[DFT (r2SCAN)] BiMoO4 (space group P21/c): volume = 13.8 Å³/atom
[r²SCAN+rVV10] tetragonal Tl8PbSnTe6 (space group I4/m, #87): volume = 32.0 Å³/atom
[DFT (r2SCAN)] ThFe3Al2 (space group P6/mmm): volume = 16.4 Å³/atom
[DFT (r2SCAN)] Ba2Cu3 (space group Cmcm): volume = 28.9 Å³/atom
[DFT (r2SCAN)] rhombohedral Fe2Ir3 (space group R-3m, #166): volume = 13.5 Å³/atom
[DFT (r2SCAN)] trigonal Ba3La2Ti2Nb2O15 (space group P321, #150), nonmagnetic calculation: volume = 13.5 Å³/atom
[r²SCAN+rVV10] monoclinic Zn3TeSe2 (space group Cc, #9): volume = 24.2 Å³/atom
[DFT (r2SCAN)] Hf4PdAu (space group P4/mmm): volume = 19.8 Å³/atom
[r²SCAN+rVV10] PrSF (space group P4/nmm): volume = 18.3 Å³/atom [measured: volume = 18.13 Å³/atom (diffraction)]
[r²SCAN+rVV10] Cs2Ga2As2O (space group C2/m): volume = 26.0 Å³/atom
[r²SCAN+rVV10] monoclinic Ho3SnSe2 (space group C2/m, #12), nonmagnetic calculation: volume = 25.2 Å³/atom
[DFT (r2SCAN)] tetragonal Mn2Al (space group I4/mmm, #139): volume = 13.5 Å³/atom
[DFT (r2SCAN)] orthorhombic Ti5Ge (space group Cmmm, #65): volume = 16.6 Å³/atom
[DFT (r2SCAN)] Ta2BS (space group P63/mmc): volume = 14.0 Å³/atom
[r²SCAN+rVV10] tetragonal TiCoGa5 (space group P4/mmm, #123): volume = 14.8 Å³/atom
[r²SCAN+rVV10] hexagonal K2S2 (space group P-62m, #189): volume = 29.8 Å³/atom
[r²SCAN+rVV10] SiAs4Se8 (space group P-4): volume = 27.7 Å³/atom
[DFT (r2SCAN)] hexagonal Sc24Ge8CN16 (space group P-6m2, #187), nonmagnetic calculation: volume = 13.8 Å³/atom
[DFT (r2SCAN)] tetragonal MnAl2 (space group P4/mmm, #123): volume = 16.4 Å³/atom
[DFT (r2SCAN)] FeNbO4 (space group C2/m): volume = 12.7 Å³/atom [measured: volume = 12.11 Å³/atom (diffraction)]
[DFT (r2SCAN)] tetragonal Co8Ni8Si32Cl (space group P4/mmm, #123), nonmagnetic calculation: volume = 12.8 Å³/atom
[DFT (r2SCAN)] orthorhombic K2AsH (space group Cmcm, #63): volume = 31.4 Å³/atom
[DFT (r2SCAN)] cubic perovskite BaSnO3: volume = 14.1 Å³/atom [measured: volume = 13.87 Å³/atom (diffraction)]
[r²SCAN+U] Sr16Cr7RhSb8O48 (space group I4/m): volume = 12.3 Å³/atom
[DFT (r2SCAN)] tetragonal Cu2GaBS4 (space group I-4, #82): volume = 16.2 Å³/atom
[r²SCAN+rVV10] tetragonal ZrNi4As2 (space group P4_2/mnm, #136): volume = 13.0 Å³/atom
[r²SCAN+rVV10] tetragonal CsTl4Bi2 (space group P4_2/mnm, #136): volume = 35.5 Å³/atom
[HSE06+D3] triclinic ReTe2 (space group P-1, #2): volume = 23.6 Å³/atom
[HSEsol] monoclinic Cs16Hg7BeI8Br24 (space group Cm, #8): volume = 42.2 Å³/atom
[DFT (r2SCAN)] hexagonal La2Co2Te (space group P6_3/mmc, #194): volume = 25.7 Å³/atom
[DFT (r2SCAN)] monoclinic BaBi2O4 (space group C2/m, #12): volume = 21.5 Å³/atom
[r²SCAN+rVV10] tetragonal LiRhGe4 (space group I4/mcm, #140): volume = 15.7 Å³/atom